r2SCAN+rVV10 run on potassium tantalum tungsten oxide KTaWO6 (Ima2) finished: mean atomic volume = 15.5 Å3/atom
Boltzmann equation in r2SCAN+U, with Ga's mass set to 52 run on delafossite CuGaO2 (R-3m), temperature: 300, mass of: Ga, mass: 52.0 finished: orientation-averaged phonon thermal conductivity at 300 K from the Boltzmann transport equation using r²SCAN+U and a modified mass for one element = 32.10 W m-1 K-1, largest principal value of the r2SCAN+U BTE lattice thermal conductivity tensor at 300 K after mass substitution on one element = 45.52 W m-1 K-1, κ_lat along the lowest-conductivity axis (T = 300 K, BTE, r²SCAN+U, mass of one atomic species changed) = 25.39 W m-1 K-1, ratio of highest to lowest directional lattice thermal conductivity at 300 K from the Boltzmann transport equation with r2SCAN+U and a modified atomic mass for one element = 1.79, mean lattice thermal conductivity κl at 300 K with all elements monoisotopic and one assigned a different mass (Boltzmann transport, r2SCAN with a Hubbard U) = 32.66 W m-1 K-1, mean relative phonon linewidth at 300 K (BTE, r2SCAN+U, one element's mass changed) = 2.10 %
r2SCAN run on platinum bismuth telluride Pt3Bi4Te2 (P31m) finished: average interband ε2 from 800 to 2500 nm = 44.8, mean absorption cross section per unit volume of a small sphere in water at wavelengths from 700 to 1350 nm = 4.7 μm² per μm³, mean absorption cross section per unit volume of a small sphere in water at wavelengths from 400 to 700 nm = 14.5 μm² per μm³
vdW-DF3-opt2 run on beta-Zr2N2S finished: theoretical electronic band gap = 0.60 eV; vs experiment: Zr2N2S (P63/mmc): optical gap 2.9 eV (film, nanostructure, 99 nm, ellipsometry)